Simulation summary

formula	space group	case	method	remark	result	experimental value
WPdNi<sub>2</sub>Ge<sub>2</sub>	P4mm	sheared by +1.12% between the [110] and [001] axes	LDA	-	electronic DOS in a window of about ±0.2 eV centered on the Fermi energy 0.765 states/eV per atom	-
AuAg	P21/m	-	WC	-	electronic DOS in a window of about ±0.2 eV centered on the Fermi energy 0.259 states/eV per atom; average band velocity magnitude at E<sub>F</sub> 11.61 10⁵ m/s	-
La<sub>6</sub>InGa	P-6m2	pressurized to 2 GPa	HLE17	-	electronic DOS in a window of about ±0.2 eV centered on the Fermi energy 2.065 states/eV per atom	-
Nb<sub>3</sub>Ti<sub>2</sub>Mo<sub>2</sub>	R-3m	lattice fixed to that of Nb<sub>3</sub>W<sub>2</sub>Mo<sub>2</sub>	HSE06	-	electronic DOS in a window of about ±0.2 eV centered on the Fermi energy 0.797 states/eV per atom	-
Nb8V	I4/mmm	-	r2SCAN	-	electronic DOS in a window of about ±0.2 eV centered on the Fermi energy 1.430 states/eV per atom	-
L10 NiPt	-	-	LDA (VWN)	-	electronic DOS in a window of about ±0.2 eV centered on the Fermi energy 1.811 states/eV per atom; average band velocity magnitude at E<sub>F</sub> 2.863 10⁵ m/s; spin polarization P close to the Fermi level -23.83 %; largest atomic spin magnetic moment 0.487 μB	Ni0.5Pt0.5 (alloy, Fm-3m): ordered moment = 0.28 μB (for Ni, magnetic diffuse neutron scattering)
In<sub>3</sub>GaN<sub>3</sub>Sb	P3m1	uniaxial strain ε = +1% along [0001]	r2SCAN+rVV10	-	electronic DOS in a window of about ±0.2 eV centered on the Fermi energy 0.171 states/eV per atom; strain-induced change in total energy 0.253 meV per atom; stress along the uniaxial loading direction (positive for tension) 0.686 GPa	-
Au<sub>2</sub>MnGeSe<sub>4</sub>	I-42m	-	PBEsol	-	electronic DOS in a window of about ±0.2 eV centered on the Fermi energy 0.323 states/eV per atom; spin polarization P close to the Fermi level 15.13 %; largest atomic spin magnetic moment 3.963 μB	-
Mo<sub>5</sub>Fe	C2/m	-	MS0	-	electronic DOS in a window of about ±0.2 eV centered on the Fermi energy 0.732 states/eV per atom; spin polarization P close to the Fermi level 16.13 %; largest atomic spin magnetic moment 2.273 μB	-
Ca<sub>5</sub>PdCu<sub>4</sub>	P4/mmm	-	HISS	-	electronic DOS in a window of about ±0.2 eV centered on the Fermi energy 0.474 states/eV per atom	-
TiGa<sub>7</sub>	Fm-3m	under biaxial strain of -0.5% in the (001) plane	PBEsol+SOC	-	electronic DOS in a window of about ±0.2 eV centered on the Fermi energy 0.525 states/eV per atom; strain-induced change in total energy 0.283 meV per atom; average in-plane stress (tensile positive) -0.508 GPa	-
RuCo<sub>3</sub>Ag	R3m	pressurized to 4 GPa	LDA	-	electronic DOS in a window of about ±0.2 eV centered on the Fermi energy 1.248 states/eV per atom; spin polarization P close to the Fermi level -33.43 %; largest atomic spin magnetic moment 1.646 μB	-
AgIn<sub>5</sub>	Cmmm	under biaxial strain of -0.8% in the (100) plane	PBEsol	-	electronic DOS in a window of about ±0.2 eV centered on the Fermi energy 0.422 states/eV per atom; strain-induced change in total energy 0.684 meV per atom; average in-plane stress (tensile positive) -0.517 GPa	-
indium(II) sulfide	I4/mmm	pressurized to 0.5 GPa	PBEsol	-	electronic DOS in a window of about ±0.2 eV centered on the Fermi energy 0.060 states/eV per atom	-
titanium(III) chloride	-	two-dimensional structure, +4% uniaxial strain along the shortest lattice vector, other dimensions fixed	PBEsol	-	electronic DOS in a window of about ±0.2 eV centered on the Fermi energy 0.558 states/eV per atom; spin polarization P close to the Fermi level 99.94 %; largest atomic spin magnetic moment 0.831 μB; strain-induced change in total energy 3.553 meV per atom; σ<sub>2D</sub> (uniaxial, tensile positive) 1.277 N/m	-
TiPt<sub>2</sub>CoGe<sub>2</sub>	P-6m2	pressurized to 9 GPa	BLYP	-	electronic DOS in a window of about ±0.2 eV centered on the Fermi energy 0.899 states/eV per atom; spin polarization P close to the Fermi level -2.99 %; largest atomic spin magnetic moment 0.301 μB	-
Cu<sub>8</sub>Ge	I4/mmm	under biaxial strain of +1% in the (001) plane	MS1	-	electronic DOS in a window of about ±0.2 eV centered on the Fermi energy 0.301 states/eV per atom	-
CaNiSi<sub>2</sub>	Cmcm	-	HSE06	-	electronic DOS in a window of about ±0.2 eV centered on the Fermi energy 0.301 states/eV per atom; shear modulus (VRH average) 58.79 GPa; VRH-averaged elastic modulus E 147.6 GPa; ν (Hill average) 0.256; longitudinal acoustic velocity (polycrystalline average) 6.806 km/s; transverse sound velocity v<sub>t</sub> of the polycrystalline aggregate 3.900 km/s	-
CaNi<sub>3</sub>Si<sub>2</sub>	P6/mmm	-	LDA	-	electronic DOS in a window of about ±0.2 eV centered on the Fermi energy 0.629 states/eV per atom	-
Zr<sub>3</sub>TiC<sub>2</sub>Sn<sub>2</sub>	P3m1	-	PBEsol	-	electronic DOS in a window of about ±0.2 eV centered on the Fermi energy 0.418 states/eV per atom; shear modulus (VRH average) 89.54 GPa; VRH-averaged elastic modulus E 221.3 GPa; stiffness matrix element C11 247.4 GPa; stiffness matrix element C12 61.32 GPa; stiffness matrix element C13 98.14 GPa	-
Ti<sub>5</sub>Ru<sub>3</sub>	P4/mmm	under biaxial strain of +0.8% in the (100) plane	HSE12s	-	electronic DOS in a window of about ±0.2 eV centered on the Fermi energy 0.566 states/eV per atom	-
Pb<sub>2</sub>Se<sub>3</sub>	R-3m	lattice fixed to that of Sn<sub>2</sub>Se<sub>3</sub>	rVV10	-	electronic DOS in a window of about ±0.2 eV centered on the Fermi energy 0.563 states/eV per atom	-
NbPtSe2Te2	P-3m1	-	r2SCAN+rVV10	-	electronic DOS in a window of about ±0.2 eV centered on the Fermi energy 0.401 states/eV per atom	-
MnPt<sub>3</sub>Ni<sub>4</sub>	P4/mmm	-	LDA	not the ground state; doubtful: the cell isn't fully relaxed	electronic DOS in a window of about ±0.2 eV centered on the Fermi energy 1.521 states/eV per atom; spin polarization P close to the Fermi level -13.84 %; shear modulus (VRH average) 97.92 GPa; VRH-averaged elastic modulus E 239.2 GPa; stiffness matrix element C11 255.4 GPa; stiffness matrix element C12 20.09 GPa	-
manganese aluminium boride MAB phase	Cmmm	under biaxial strain of +1.2% in the (001) plane	r2SCAN+rVV10	-	electronic DOS in a window of about ±0.2 eV centered on the Fermi energy 0.322 states/eV per atom; spin polarization P close to the Fermi level 55.16 %; largest atomic spin magnetic moment 0.552 μB	unstrained Mn2AlB2 (Cmmm): ordered moment = 0.71 μB (for Mn, at 1.6 K, by neutron diffraction)
Pt<sub>5</sub>Ag	P4/mmm	under biaxial strain of +0.8% in the (100) plane	r2SCAN	-	electronic DOS in a window of about ±0.2 eV centered on the Fermi energy 1.344 states/eV per atom; strain-induced change in total energy 2.020 meV per atom; average in-plane stress (tensile positive) 2.564 GPa	-
CuIn<sub>2</sub>Bi	R3m	pressurized to 3 GPa	r2SCAN	-	electronic DOS in a window of about ±0.2 eV centered on the Fermi energy 0.402 states/eV per atom; average band velocity magnitude at E<sub>F</sub> 9.655 10⁵ m/s	-
LaMnGe	P4/nmm	+2% uniaxial strain along [001]	r2SCAN	doubtful: it relaxed to a cell whose proportions differ from the given one's by over 8%	electronic DOS in a window of about ±0.2 eV centered on the Fermi energy 0.510 states/eV per atom; spin polarization P close to the Fermi level -62.23 %; largest atomic spin magnetic moment 4.078 μB; orbital moment of the most magnetic element 0.006 μB; strain-induced change in total energy 1.407 meV per atom; stress along the uniaxial loading direction (positive for tension) 0.895 GPa	unstrained LaMnGe (P4/nmm): ordered moment = 2.41 μB (for Mn, 280 K, neutron powder diffraction)
Ni<sub>2</sub>AgCu<sub>3</sub>Al<sub>2</sub>	R3m	-	SG4	-	electronic DOS in a window of about ±0.2 eV centered on the Fermi energy 0.395 states/eV per atom	-
Ta<sub>3</sub>W<sub>3</sub>Mo<sub>2</sub>	Immm	uniaxial strain ε = -1.2% along [001]	r2SCAN	-	electronic DOS in a window of about ±0.2 eV centered on the Fermi energy 0.471 states/eV per atom; strain-induced change in total energy 2.263 meV per atom; stress along the uniaxial loading direction (positive for tension) -3.531 GPa	-
Bi<sub>2</sub>SbGaTe<sub>6</sub>	R3m	-	rVV10	-	electronic DOS in a window of about ±0.2 eV centered on the Fermi energy 0.196 states/eV per atom	-
Ta5Nb	P-3m1	-	LDA	doubtful	electronic DOS in a window of about ±0.2 eV centered on the Fermi energy 1.314 states/eV per atom	-